CdTiO3 [R3c] by HSE06, on the structure from r2SCAN, of the electrons alone, at long wavelengths => HSE06-calculated refractive-index anisotropy Δn 0.148, HSE06 refractive index 2.268
3R-MoSe2 by HSE06, on the structure from r2SCAN+rVV10, of the electrons alone, at long wavelengths => HSE06-calculated refractive-index anisotropy Δn 1.407, HSE06 refractive index 3.555 [lab value: MoSe2 (P63/mmc): refractive index = 4.22; MoSe2 (layered, uniaxial, P63/mmc): size of the birefringence = 1.44 (at 1550 nm, optically negative, spectroscopic ellipsometry)]
HgMoAsPSe2 [P3m1] by HSE06, on the structure from r2SCAN+rVV10, of the electrons alone, at long wavelengths => HSE06-calculated refractive-index anisotropy Δn 1.166, HSE06 refractive index 3.782
TiO(SeO3) [P212121] by HSE06, on the structure from r2SCAN+rVV10, of the electrons alone, at long wavelengths => HSE06-calculated refractive-index anisotropy Δn 0.079, HSE06 refractive index 2.064